crystal  symmetry  theory  result  measured
CrAmO6  C2  r2SCAN+rVV10  effective hole mass in the layer plane 4.9 m0; DOS effective mass m*_DOS (holes) 6.2 m0; effective density of states in the valence band at 300 K 3.8e+20 cm^-3; spacing between the uppermost valence band and the next one of like spin 0.20 eV; magnitude of the VBM offset between spin channels 0.28 eV  -
GdTaSi  P4/nmm  r2SCAN  absorptive part ε_2 of the interband dielectric function averaged from 800 to 2500 nm 17  -
BaSrMo2O8  I-4m2  r2SCAN  stiffness coefficient c11 112 GPa; stiffness coefficient c12 20.5 GPa; stiffness coefficient c13 35.5 GPa; stiffness coefficient c33 143 GPa; stiffness coefficient c44 17.9 GPa; stiffness coefficient c66 2.2 GPa  -
CaAg5Zn7  Imm2  r2SCAN  imaginary dielectric function ε_2 (interband only) at 3 eV 5.0; imaginary dielectric function ε_2 (interband only) at 5 eV 4.4  -
Mg3AsN  P4/mbm  r2SCAN  electron density-of-states effective mass 0.64 m0; N_c at 300 K 1.3e+19 cm^-3; energy offset of the second conduction band from the first 0.00 eV; hole effective mass m_h* 0.56 m0; DOS effective mass m*_DOS (holes) 0.97 m0; effective density of states in the valence band at 300 K 2.4e+19 cm^-3  -
Li2CeMnCl8  P2/m  r2SCAN+U+rVV10  centre of gravity of the occupied Cl 3p states with respect to the top of the valence band -2.46 eV  -
TiSi2  Pnma  r2SCAN  incompressibility 121 GPa  TiSi2 (Fddd): bulk modulus 148.9 GPa (single crystal, Hill average of Nakamura's measured elastic constants)
ZnNiMnF6  P-31c  r2SCAN+U  mean local plus induced spin moment per Ni atom 2 Bohr magnetons; mean local plus induced spin moment per Mn atom 5 Bohr magnetons  -
La3Pt3Ga  C2/m  r2SCAN  ω_p 2.87 eV; square root of the mean-square Fermi velocity 3.32 ×10⁵ m/s; ρλ 21.5 ×10⁻¹⁶ Ω m²; smallest principal plasma frequency 2.63 eV; plasma frequency along the direction where it is highest 3.15 eV; figure of merit ρλ along the optimal transport axis 17.8 ×10⁻¹⁶ Ω m²  -
Sr2RhTeO6  C2/m  HSE06  computed minimum vertical gap between the valence and conduction bands 2.37 eV  -
Cs4CaCl6  R-3c  r2SCAN+rVV10  E_f -2.49 eV/atom  -
KReF8  P4/nmm  r2SCAN shifted to the HSE06 gap  ordinary index n_o at 589 nm (E ⊥ c) 1.74; refractive index along the c axis at 589 nm 1.69  -